First-principles data

Compound  Symmetry  System  observed  Functional  Remark  Result
ZrCu2Zn  Fm-3m  -  -  PET-MAD-S 1.6 (machine-learned potential)  -  wavenumber of the lowest-lying optical phonon at the Brillouin zone centre (negative if imaginary) 139.8 cm^-1
Pb3Zn2HgTe6  C2/m  on the lattice of Pb3Sn2HgTe6  -  HSE06 hybrid DFT  -  calculated VBM–CBM gap 0.0 eV
In4AlP3N2  Cm  -  -  HSE06 hybrid DFT  doubtful: it includes the strain energy of another functional's geometry  E_f -0.2 eV/atom
Y3O4Br  P4/mmm  -  -  optB86b-vdW  -  harmonic mean of the directional hole effective masses 1.156 mₑ
PbBrI  R-3m  -1% biaxial strain in the (0001) plane  -  HSE06+D3  without LO-TO splitting  highest Γ-point phonon frequency 135 cm^-1
FrBiBr6  R-3  +0.75% biaxial strain in the (11-20) plane  -  DFT (PBEsol)  -  mean atomic volume 36 Å3/atom
GdSF  P4/nmm  -  -  DFT (PBEsol)  -  magnetization M 2.3 Bohr magnetons per atom
Na3LuI6  R3  -  -  r2SCAN+SOC  -  calculated VBM–CBM gap 3.7 eV
Be2GeTiP4  I-4  on the lattice of Be2GeSiP4  -  DFT-LDA  -  calculated direct band gap 0.967 eV
ScTaO4  I-4m2  -  -  r2SCAN meta-GGA  -  E_f -3.5 eV/atom
HfZrMo2Si2  Cm  -  -  optB88-vdW  -  DOS near EF (about ±0.2 eV) 0.593 states/eV per atom
KCu2As2  I4/mmm  -  -  PET-OMat-S (machine-learned potential)  -  elastic tensor component C44 21.95 GPa; νH 0.302; longitudinal wave speed cL in a polycrystal 4.093 km s⁻¹; transverse acoustic velocity vT in polycrystalline form 2.180 km s⁻¹; elastic-constant Debye temperature TD 270.7 K
Ba2IrZnN  P4/mmm  -1% uniaxial strain along [110]  -  r2SCAN+SOC  -  DOS near EF (about ±0.2 eV) 0.430 states/eV per atom; ΔE vs. the undeformed cell 0.334 meV/atom; applied uniaxial stress (σ > 0 for tension) -0.416 GPa
tilasite (CaMgAsO4F)  -  at 12 GPa  CaMgAsO4F (C2/c) at ambient pressure: volume 12.11 Å³/atom (diffraction)  r2SCAN meta-GGA  -  mean atomic volume 11 Å3/atom
RbBaBi  P63/mmc  -  -  HSEsol  -  calculated direct band gap 0.467 eV; harmonic mean of the directional hole effective masses 0.119 mₑ
LaAuO2  R-3m  -  -  DFT-LDA  -  mean atomic volume 18 Å3/atom
gamma-Mg2GeO4  -  -1% biaxial strain in the (001) plane  Mg2GeO4 (spinel, Fd-3m): optical gap 5.1 eV (film, spectroscopic ellipsometry)  HSE06 hybrid DFT  -  calculated VBM–CBM gap 5.3 eV
MgZr2Ir3  P4/mmm  -  -  HSE06 hybrid DFT  -  DOS near EF (about ±0.2 eV) 0.413 states/eV per atom
Sc2C  P63mc  -  -  BEEF-vdW  -  DOS near EF (about ±0.2 eV) 0.840 states/eV per atom
Ti2NbAl9  Fmmm  -  -  r2SCAN meta-GGA  -  mean atomic volume 16 Å3/atom
Ta4Pt  R-3m  -  -  r2SCAN meta-GGA  -  wavenumber of the lowest-lying optical phonon at the Brillouin zone centre (negative if imaginary) 92.20 cm^-1
KTl2InBr4  P2/m  -2.4% biaxial strain in the (100) plane, other dimensions held  -  DFT (PBEsol)  -  ΔE vs. the undeformed cell 5.488 meV/atom; mean biaxial stress (tension positive) -1.103 GPa
RhNi2AgAl4  P4/mmm  -  -  TM  -  E_f -0.5 eV/atom
TaNb3C2N2  P3m1  -  -  HSE12+SOC  -  mean atomic volume 11 Å3/atom